B2 MnPd, Pt(Pd) defect, substitution level 1/16
functional: BLYP
density of states within about 0.4 eV of the Fermi energy: 0.679 states/eV per atom
total spin magnetic moment of the cell: 0.000 μB
largest on-site spin moment: 3.701 μB

Ge₇Sn₅ in No. 8
functional: PBEsol+SOC
density of states within about 0.4 eV of the Fermi energy: 0.111 states/eV per atom

MgTl2CoF6 in Fm-3m
functional: DFT-r2SCAN
remark: doubtful: the run may have ended in a false, metastable or unconverged electronic or spin state
density of states within about 0.4 eV of the Fermi energy: 0.294 states/eV per atom

Mo3S3Br in R-3, neutral Br vacancy, 28-atom cell
functional: DFT-r2SCAN
density of states within about 0.4 eV of the Fermi energy: 0.564 states/eV per atom

Cu9ZnGa2 in P4/mmm, neutral Cu-on-Ga antisite, 48-atom cell
functional: DFT-HSE06
density of states within about 0.4 eV of the Fermi energy: 0.225 states/eV per atom

Se₅Sn₄ in No. 87
functional: PBEsol+D3(BJ)
density of states within about 0.4 eV of the Fermi energy: 0.471 states/eV per atom

Pt₇Rh₄Ru in No. 164, Cu(Pt) defect (site 1 of 4), 3.57% Cu doping
functional: DFT-HSE06
density of states within about 0.4 eV of the Fermi energy: 1.041 states/eV per atom

cubic CrN
functional: MS1
remark: not the ground state
density of states within about 0.4 eV of the Fermi energy: 0.529 states/eV per atom
near-EF spin polarization: 77.34 %
largest on-site spin moment: 2.700 μB
experiment: ordered moment = 2.4 μB (for Cr, in the orthorhombic phase below the Néel point, by neutron diffraction)

Cu2C3S3 in P-1, Si substituting for C (site 3 of 3), 16.7% Si
functional: DFT-PBEsol
density of states within about 0.4 eV of the Fermi energy: 0.253 states/eV per atom

Mo₉Ta₂ in No. 2
functional: r²SCAN+D3(BJ)-ATM+SOC
density of states within about 0.4 eV of the Fermi energy: 0.470 states/eV per atom

Ag₂InSr₅ in No. 69, Na(Sr) defect (9-fold site), substitution level 1/20
functional: r²SCAN+SOC
density of states within about 0.4 eV of the Fermi energy: 0.681 states/eV per atom

Al₃NiPt in No. 11
functional: DFT-PBEsol
density of states within about 0.4 eV of the Fermi energy: 0.231 states/eV per atom

NiPtSi₂ in No. 31
functional: DFT-PBEsol
density of states within about 0.4 eV of the Fermi energy: 0.281 states/eV per atom
polycrystalline shear modulus in the Voigt-Reuss-Hill approximation: 80.47 GPa
aggregate Young's modulus Y (VRH): 211.2 GPa
energy relative to the composition-weighted average of NiSi and PtSi in their Pnma forms: 15.35 meV per atom
Poisson's ratio νH in the Hill approximation: 0.312
longitudinal wave speed cL in a polycrystal: 5.551 km/s

B₂La₃N₄ in No. 71, O(N) defect, substitution level 1/16
functional: DFT-r2SCAN
density of states within about 0.4 eV of the Fermi energy: 0.137 states/eV per atom

AsGaInN in No. 8, Ga(In) (q = 0) defect (next to 1 As and 3 N), periodic cell with 32 atoms
functional: r²SCAN+D4
density of states within about 0.4 eV of the Fermi energy: 0.109 states/eV per atom

C₂UV in No. 62, Va(U) (q = 0) defect, periodic cell with 32 atoms
functional: DFT-r2SCAN
remark: doubtful: the average over energy may be far from the value at the Fermi level itself, and can even change the other way
density of states within about 0.4 eV of the Fermi energy: 0.843 states/eV per atom

Ge₄Ir in No. 152
functional: DFT (LDA)
density of states within about 0.4 eV of the Fermi energy: 0.248 states/eV per atom

MnO2 in Pnnm, neutral O interstitial, 24-atom cell
functional: DFT-PBEsol
density of states within about 0.4 eV of the Fermi energy: 0.273 states/eV per atom
total spin magnetic moment of the cell: 0.072 μB
largest on-site spin moment: 2.257 μB

C₅Hf₄Nb in No. 12, V(Hf) (q = 0) defect (site 2 of 2), periodic cell with 30 atoms
functional: DFT-PBEsol
remark: doubtful: it relaxed to a cell whose proportions differ from the given one's by over 8%
density of states within about 0.4 eV of the Fermi energy: 0.252 states/eV per atom

Se₃Y₄Zn in No. 139, P(Se) defect (site 1 of 2), substitution level 1/12
functional: DFT-PBEsol
density of states within about 0.4 eV of the Fermi energy: 0.528 states/eV per atom

AuBi₃Cu₅Sn₃ in No. 156
functional: r²SCAN+rVV10
density of states within about 0.4 eV of the Fermi energy: 0.379 states/eV per atom

AlHfPt₆ in No. 123
functional: TM
density of states within about 0.4 eV of the Fermi energy: 0.469 states/eV per atom

AgBPd₂ in No. 160, V(Ag) (q = 0) defect, periodic cell with 28 atoms
functional: BEEF-vdW
density of states within about 0.4 eV of the Fermi energy: 0.247 states/eV per atom

AgCu₃P₄Sr₂ in No. 115, V(P) (q = 0) defect (site 2 of 3), periodic cell with 30 atoms
functional: HSE12s
density of states within about 0.4 eV of the Fermi energy: 0.284 states/eV per atom